DFT results

r2SCAN+rVV10 run on Co2CrSe4 [P-42m] (remark: doubtful) finished: volume = 22.3 Å³ per atom
PET-OMat-S (machine-learned potential) run on trigonal NaRhSe2 [P-3m1] finished: volume = 21.0 Å³ per atom
r2SCAN-L run on orthorhombic In3GaP2As2 [Amm2] finished: volume = 25.8 Å³ per atom
HSE06 hybrid DFT run on TaRuFeZn [F-43m] (remark: doubtful) finished: volume = 14.4 Å³ per atom
HSE06+D3(BJ) run on trigonal SiGeBi2Se6 [P31m] finished: volume = 26.1 Å³ per atom
WC run on rhombohedral AuBiS2 [R-3m] finished: volume = 28.7 Å³ per atom
SevenNet-0 (machine-learned potential) run on Y3AgAuIn [I4/mmm] finished: volume = 24.9 Å³ per atom
MS1 run on CuHg2GaS4 [I-42m] finished: volume = 22.3 Å³ per atom
HSE06 hybrid DFT run on Ta2Nb2CN [P3m1] finished: volume = 13.6 Å³ per atom
HSE06 hybrid DFT run on trigonal RhAg2CuAl4 [P3m1] finished: volume = 15.7 Å³ per atom
MACE-MPA-0 (machine-learned potential) run on LaInSiGe [P3m1] finished: volume = 24.5 Å³ per atom
DFT-LDA run on rhombohedral Rh (rhodium) [R-3m] finished: volume = 13.3 Å³ per atom [experiment: Rh (Fm-3m): volume = 13.75 Å³/atom (diffraction)]
DFT (PBEsol) run on monoclinic SrAgO2 [C2/m], ε_[001] = +2.4%, uniaxial finished: volume = 15.3 Å³ per atom
LC-ωPBE run on hexagonal MoO3 (molybdenum trioxide) [P63] finished: volume = 12.1 Å³ per atom [experiment: MoO3 (Pnma): volume = 12.68 Å³/atom (293 K, diffraction)]
DFT (PBEsol) run on tetragonal CuAl4Si [I41/amd] finished: volume = 16.8 Å³ per atom
DFT (PBEsol) run on tetragonal Bi2O2Se (bismuth oxyselenide) [I4/mmm], +1% biaxial strain parallel to (100) finished: volume = 18.5 Å³ per atom [experiment: unstrained Bi2O2Se (I4/mmm): volume = 18.49 Å³/atom (diffraction)]
MACE-MPA-0+D3(BJ) (machine-learned potential) run on bcc sulfur hexafluoride [Im-3m], pressurized to 2 GPa finished: volume = 13.2 Å³ per atom [experiment: SF6 (C2/m) at ambient pressure: volume = 12.64 Å³/atom (diffraction)]
HSE06 hybrid DFT run on tetragonal Cu5InF8 [I-4] finished: volume = 13.3 Å³ per atom
DFT-LDA run on tetragonal RbNaS [P4/nmm] finished: volume = 25.7 Å³ per atom [experiment: volume = 27.78 Å³/atom (diffraction)]
DFT (PBEsol) run on monoclinic Mg2CdZnO4 [Cm], -0.5% biaxial strain parallel to (001) finished: volume = 12.8 Å³ per atom
MACE-MPA-0 (machine-learned potential) run on rhombohedral Sc4Au3Tl [R-3m], pressurized to 3 GPa finished: volume = 20.1 Å³ per atom
HSE06 hybrid DFT run on rhombohedral NaKSe [R-3m] finished: volume = 35.0 Å³ per atom [experiment: NaKSe (Pnma): volume = 28.00 Å³/atom (diffraction)]
DFT (PBEsol) run on tetragonal KZn2GaSe4 [I-4] finished: volume = 26.3 Å³ per atom
r2SCAN meta-GGA run on tetragonal HfWO4 [I41md] finished: volume = 11.9 Å³ per atom